DFT results

TaNbC2 (P-6m2) by PET-MAD-S 1.6 (machine-learned potential) → Hill shear modulus 109.6 GPa, modulus of elasticity (Hill average) 286.2 GPa
orthorhombic LiAuO (Fddd, No. 70), under uniaxial strain of -2.25% in the [100] direction by MACE-MPA-0 (machine-learned potential) → E$_{strained}$ − E$_{unstrained}$ 1.848 meV atom⁻¹, uniaxial tensile stress (negative in compression) -1.970 GPa
SnGeSeTe (R3m) by r2SCAN → conduction-band effective mass 0.23 m0
monoclinic Zr$_{3}$MoC$_{4}$ (C2/m, No. 12), under uniaxial strain of +4.5% in the [001] direction by r2SCAN → atomic volume 12.6 Å^3/atom
orthorhombic InAgO (Pma2, No. 28), uniaxially strained by +1.6% along [010], zero transverse strain by rev-vdW-DF2 → avg. NN distance r$_{NN}$ 2.151 angstrom, minimum distance from In to its nearest neighbors 2.164 angstrom, longest In–neighbour distance in the first coordination sphere 2.181 angstrom
monoclinic HfO2 (P21/c), -3% biaxial strain in the (100) plane by PBE → E$_{strained}$ − E$_{unstrained}$ 28.16 meV atom⁻¹, average in-plane stress (tensile positive) -12.46 GPa
monoclinic TiSiN$_{2}$O (Cc, No. 9), (001) in-plane biaxial strain of +2.4%, no out-of-plane cell relaxation by HSE06+D3(BJ) → calculated min. direct gap 3.583 eV
orthorhombic Ge$_{2}$BiSb$_{3}$Se$_{8}$ (C222, No. 21) by r2SCAN → calculated E$_{gap}$ 0.00 eV
tetragonal NiRu (P4/mmm, No. 123) by PBEsol → formation enthalpy 0.16 eV/atom
Cr2F5 (C2/c) by PBEsol → atomic volume 12.3 Å^3/atom; vs measured: volume 12.85 Å³/atom (diffraction)
zirconium molybdate, freestanding sheet by RPBE → electron affinity (EA) 5.50 eV
trigonal SnGeSe$_{4}$ (P-3m1, No. 164), (0001) in-plane biaxial strain of +2%, no out-of-plane cell relaxation by r2SCAN+D3(BJ) → E$_{strained}$ − E$_{unstrained}$ 8.619 meV atom⁻¹, average in-plane stress (tensile positive) 2.767 GPa
Ge3Si7 (Cm), +1.2% uniaxial strain along [100] by PBE → reciprocal of the direction-averaged inverse hole effective mass 0.173 m0, E$_{strained}$ − E$_{unstrained}$ 1.377 meV atom⁻¹, uniaxial tensile stress (negative in compression) 1.747 GPa
trigonal HgMg$_{3}$S$_{2}$Se$_{2}$ (P3m1, No. 156), -1% (11-20) biaxial strain by TPSS → atomic volume 25.6 Å^3/atom
Ge4SSe3 (Pm), +1% uniaxial strain along [001] by GLLB-SC → calculated E$_{gap}$ 1.35 eV; vs measured: GeS0.25Se0.75 (alloy, Pnma): band gap 1.27 eV (nanostructure, diffuse reflectance)
rhombohedral Mn$_{5}$SbO$_{8}$ (R-3m, No. 166) by PBE+U → unit-cell parameter a 6.235 angstrom, lattice constant c 15.75 angstrom
tetragonal KLaNb$_{2}$O$_{6}$ (P4/mmm, No. 123), +1% (100) biaxial strain by PBE → atomic volume 13.5 Å^3/atom
Cd2HgF6 (C2/m) by PBEsol → energy relative to the ordered Immm structure 0.044 meV atom⁻¹
orthorhombic TaMo$_{3}$As$_{4}$ (Cmc2$_{1}$, No. 36), [001], [010] shear strain component = +2.25% by r2SCAN → avg. NN distance r$_{NN}$ 2.539 angstrom, minimum distance from As to its nearest neighbors 2.515 angstrom, longest As–neighbour distance in the first coordination sphere 3.051 angstrom
trigonal In$_{3}$PAsSb (P3m1, No. 156) by MACE-MPA-0 (machine-learned potential) → lowest zone-centre optic mode frequency (negative when imaginary) 33.20 cm^-1
orthorhombic TaWNb$_{2}$P$_{4}$ (Amm2, No. 38) by AM05 → DOS near E$_{F}$ (about ±0.2 eV) 0.319 states/eV per atom
tetragonal LuInN$_{2}$ (P4/mmm, No. 123) by TPSS → calculated E$_{gap}$ 0.00 eV
NaBiHf2O6 (R3) by r2SCAN+rVV10 (remark: doubtful: it includes the strain energy of another functional's geometry) → formation enthalpy -3.01 eV/atom
trigonal SnSi$_{7}$C$_{8}$ (P3m1, No. 156), under uniaxial strain of -3% in the [11-20] direction by PBE → unit-cell parameter a 3.149 angstrom, lattice constant c 20.79 angstrom, theoretical density 3.901 g/cm3, avg. NN distance r$_{NN}$ 1.899 angstrom, minimum distance from Sn to its nearest neighbors 2.045 angstrom, longest Sn–neighbour distance in the first coordination sphere 2.209 angstrom